Relaxed structures from a DFT study of wurtzite CdS (P63mc) with I on 2.78% of the S sites (5.5×10²⁰ cm⁻³); periodic array of neutral dopants, at the undoped r2SCAN+rVV10 lattice

They can include metastable forms, forms that only their symmetry keeps from distorting, and reference structures, such as a clean host or a free molecule. Many lattices were held, and may come from another functional.

A doped cell (36 Cd, 1 I and 35 S atoms), relaxed in r2SCAN on the undoped crystal's lattice:
72
Lattice="6.2154 10.7654 0 -6.2154 10.7654 0 0 0 13.4722" pbc="T T T"
Cd 0 9.57 0.003
Cd -0.001 16.748 -0.001
I 0.001 2.391 2.482
S -2.107 5.991 2.508
S 2.106 5.991 2.509
S -4.153 9.534 2.508
S 4.152 9.533 2.508
S 0 9.57 2.537
S -2.045 13.184 2.509
S 2.045 13.184 2.509
S 0 16.746 2.531
Cd -2.074 8.372 3.351
Cd 2.073 8.372 3.351
Cd 0 11.964 3.351
Cd -2.055 15.56 3.389
Cd 2.055 15.56 3.39
Cd -0.001 19.119 3.389
Cd -0.001 5.144 3.514
Cd -3.83 11.781 3.514
Cd 3.831 11.781 3.514
S -2.066 8.376 5.882
S 2.066 8.375 5.882
S 0 11.955 5.882
S 2.071 15.55 5.908
S -2.071 15.55 5.908
S 0 19.137 5.907
S -0.001 4.803 5.976
S -4.126 11.951 5.976
S 4.125 11.951 5.976
Cd -0.001 2.391 6.747
Cd 0 9.569 6.73
Cd 0 16.746 6.738
Cd -2.102 6.005 6.754
Cd 2.102 6.004 6.754
Cd -4.137 9.53 6.754
Cd 4.137 9.529 6.754
Cd -2.035 13.171 6.754
Cd 2.035 13.171 6.754
S 0 2.392 9.29
S -2.094 5.994 9.274
S 2.093 5.994 9.274
S -4.143 9.543 9.274
S 4.142 9.543 9.274
S 0 9.57 9.259
S -2.049 13.171 9.275
S 2.048 13.171 9.274
S -0.001 16.747 9.267
Cd -0.001 4.823 10.026
Cd -4.109 11.942 10.025
Cd 4.109 11.943 10.026
Cd -2.059 8.38 10.109
Cd 2.059 8.38 10.109
Cd 0 11.947 10.11
Cd -2.062 15.557 10.107
Cd 2.06 15.557 10.107
Cd -0.001 19.127 10.107
S -0.001 4.842 12.577
S -2.064 8.378 12.639
S 2.063 8.378 12.639
S -4.094 11.934 12.577
S 4.094 11.933 12.577
S 0 11.953 12.64
S -2.067 15.554 12.639
S 2.066 15.554 12.639
S 0 19.134 12.639
Cd -0.001 2.392 12.971
Cd -2.084 5.987 13.44
Cd 2.083 5.986 13.44
Cd -4.145 9.558 13.44
Cd 4.144 9.557 13.44
Cd -2.061 13.166 13.44
Cd 2.061 13.166 13.44
